Ga₃AlSc₂N₆ (space group P2/m, no. 10), cell parameters taken from Sc₂AlIn₃N₆; rSCAN (remark: doubtful: a control may not isolate what it is meant to, or may not be quite as described); calculated band gap 0.89 eV
CuPt-ordered InGaSb2 (space group R3m); PET-OMat-S (machine-learned potential) (remark: without LO-TO splitting); highest zone-center phonon frequency 193 cm⁻¹
ZnMgO₂ (space group P3m1, no. 156); GGA-PBEsol; lowest optical phonon at the zone centre (negative if imaginary) 130.5 cm⁻¹
PbCuGd (space group P6₃/mmc, no. 194); GGA-PBE; lattice constant a 4.643 Å; lattice constant c 7.569 Å; density 10.06 g/cm³; mean distance to the nearest neighbour 2.881 Å
Al₂InY₂N₅ (space group R3m, no. 160); MACE-MPA-0+D3(BJ) (machine-learned potential) (remark: without LO-TO splitting); highest zone-center phonon frequency 646 cm⁻¹
AlGaO₃ (space group R3c, no. 161), (0001)-plane biaxial strain: -1.2%; PBE0@PBE; calculated band gap 6.63 eV [measured: AlGaO3 (alloy, R-3c): band gap 6.45 eV (film, XPS energy-loss onset)]
LaIr3Si2 (space group P6/mmm); r2SCAN meta-GGA; volume 16.8 Å³ per atom
Ga₂InAu₃C₃ (space group P6̄2m, no. 189); PET-MAD-S 1.6 (machine-learned potential); shear modulus (Hill average) 33.65 GPa; Young's modulus (Hill average) 92.37 GPa; elastic constant C11 149.2 GPa; elastic constant C12 114.9 GPa; elastic constant C13 54.82 GPa; elastic constant C33 370.6 GPa
NiCuK₄F₈ (space group P4/mmm, no. 123); r2SCAN meta-GGA; net magnetic moment 0.21 μB per atom
Zn₅HgS₆ (space group P3m1, no. 156); revPBE; hole mass (harmonic mean over directions) 0.533 m_e
Al₄C₂Si (space group R3m, no. 160); GGA-PBE; density of states within about 0.2 eV of the Fermi level 0.425 states/eV per atom
InGa2Al2Sb5 (space group Imm2); GGA-PBEsol; shear modulus (Hill average) 27.51 GPa; Young's modulus (Hill average) 69.86 GPa
GaIn₃S₆ (space group R3, no. 146), (0001)-plane biaxial strain: +3%; revTPSS (remark: doubtful: the gap is so narrow that the bands may be inverted); mean electron effective mass 0.06 electron masses
Li4Ga4SSe7 (space group P3m1); r²SCAN+D3(BJ); density of states within about 0.4 eV of the Fermi level 0.110 states/eV per atom
VZrHfSe₆, 2D sheet; PW91; density of states within about 0.2 eV of the Fermi level 0.673 states/eV per atom; spin polarisation near the Fermi level 37.59 %; largest spin moment on one atom 1.696 μB
B1 cadmium selenide, input structure: Pmmn, No. 59; PBE+D3(BJ); bulk modulus 69 GPa [measured: bulk modulus 74 GPa (6-coordinate, high-pressure phase)]
AlTaO4 (space group Pbcn), +2% uniaxial strain along [010]; GGA-PBEsol; lattice constant a 4.445 Å; lattice constant b 11.52 Å; lattice constant c 4.744 Å; density 7.433 g/cm³; mean distance to the nearest neighbour 1.893 Å; shortest distance from Ta to its first shell of neighbours 1.924 Å [measured: AlTaO4 (Pbcn): a = 4.473, b = 11.308, c = 4.775 Å (diffraction, on the paper's own axes); unstrained AlTaO4 (alumotantite, Pbcn): density 7.47 g/cm³]
CrB-type vanadium monoboride; r²SCAN+rVV10; density of states within about 0.2 eV of the Fermi level 0.281 states/eV per atom; mean Fermi velocity 4.133 10⁵ m/s
SnGeSb₄Te₈ (space group Cm, no. 8), (001)-plane biaxial strain: +1.2%; PET-OMat-S+D3(BJ) (machine-learned potential); volume 32.9 Å³ per atom
ScGaIn₂As₄ (space group P3m1, no. 156); MACE-MPA-0+D3(BJ) (machine-learned potential); lowest optical phonon at the zone centre (negative if imaginary) 27.10 cm⁻¹
Li2SiO3 (space group Cmc21), -2.4% biaxial strain in the (100) plane, other dimensions held; DFT-LDA; static dielectric constant 5.8 [measured: unstrained Li2SiO3 (Cmc21): static permittivity 6.7 (1 kHz to 10 MHz)]
Cu₂AuTi (space group P4/mmm, no. 123), (001)-plane biaxial strain: -1%; GGA-PBEsol; strain normal to the (001) plane 1.426 %
hcp gold, shear strain of +5.4% between the [11̄00] and [0001] directions; GGA-PBE; density of states within about 0.2 eV of the Fermi level 0.310 states/eV per atom; mean Fermi velocity 12.66 10⁵ m/s; shear stress 1.040 GPa
Cd2STe (space group P3m1); GGA-PBEsol; lowest optical phonon at the zone centre (negative if imaginary) 28.19 cm⁻¹